Calculated properties

RuW2 (P-3m1) was studied in GGA-PBE, where its lowest optical phonon at the zone centre (negative if imaginary) equals 89.12 cm⁻¹.

Within LDA, a 2D sheet of Sb2SeTe2 (+1.2% in-plane biaxial strain) is found to have a lowest optical phonon at the zone centre (negative if imaginary) of 51.04 cm⁻¹.

Ca6PAsCl6 (P4/mmm) was studied in PET-OMAD-S (machine-learned potential), where its lowest optical phonon at the zone centre (negative if imaginary) equals 61.06 cm⁻¹.

V2MnCuSe7 (C2) was studied in PET-OMat-S (machine-learned potential), where its lowest optical phonon at the zone centre (negative if imaginary) equals 31.63 cm⁻¹.

γ-Ge3N4 (Fd-3m) was studied in GGA-PBE, where its lowest optical phonon at the zone centre (negative if imaginary) equals 144.4 cm⁻¹, its mean electronic relative permittivity equals 7.058, its long-wavelength refractive index (mean over directions) equals 2.657 and its birefringence (extraordinary less ordinary index) equals 0.000. Experiment gives Ge3N4 (Fd-3m) a refractive index of 2.4 (Brillouin scattering combined with laser ultrasonics).

NbTaSb2 (Cm) was studied in PET-OMAD-S (machine-learned potential), where its lowest optical phonon at the zone centre (negative if imaginary) equals 75.84 cm⁻¹.

WMo (Cmme) was studied in MACE-MPA-0 (machine-learned potential), where its lowest optical phonon at the zone centre (negative if imaginary) equals 102.4 cm⁻¹.

Within GGA-PBEsol, ZnAgN (P63/mmc) is found to have a lowest optical phonon at the zone centre (negative if imaginary) of 15.78 cm⁻¹.

Within PET-MAD-S 1.6 (machine-learned potential), InBAsBi (R3m) is found to have a lowest optical phonon at the zone centre (negative if imaginary) of 55.19 cm⁻¹.

Within MACE-MPA-0 (machine-learned potential), Ni3PtGeSi3 (Pm) is found to have a lowest optical phonon at the zone centre (negative if imaginary) of 98.00 cm⁻¹.

MoTa2Si6 (Immm) was studied in PET-OMat-S (machine-learned potential), where its lowest optical phonon at the zone centre (negative if imaginary) equals 136.7 cm⁻¹.

Within MACE-MPA-0+D3(BJ) (machine-learned potential), GeC (P63/mmc) is found to have a lowest optical phonon at the zone centre (negative if imaginary) of -76.40 cm⁻¹.

ZnMgO2 (R-3m) ((0001) in-plane biaxial strain of -2.4%, no out-of-plane cell relaxation) was studied in GGA-PBE, where its lowest optical phonon at the zone centre (negative if imaginary) equals 171.8 cm⁻¹, its mean electronic relative permittivity equals 3.949, its long-wavelength refractive index (mean over directions) equals 1.987 and its birefringence (extraordinary less ordinary index) equals 0.000.

Within GGA-PBEsol, CsCl-type CdAu (+2.4% isotropic strain within the (001) plane) (remark: doubtful: the k-mesh, or the interpolation on it, may be too coarse) is found to have a lowest optical phonon at the zone centre (negative if imaginary) of 113.5 cm⁻¹.

Within MACE-MPA-0 (machine-learned potential), heazlewoodite (nickel subsulfide) (-1.5% isotropic strain within the (0001) plane) is found to have a lowest optical phonon at the zone centre (negative if imaginary) of 159.2 cm⁻¹.

Within PET-MAD-S 1.6 (machine-learned potential), lanthanum dihydride (Fm-3m) (cell parameters taken from LuH2) is found to have a lowest optical phonon at the zone centre (negative if imaginary) of 1329 cm⁻¹.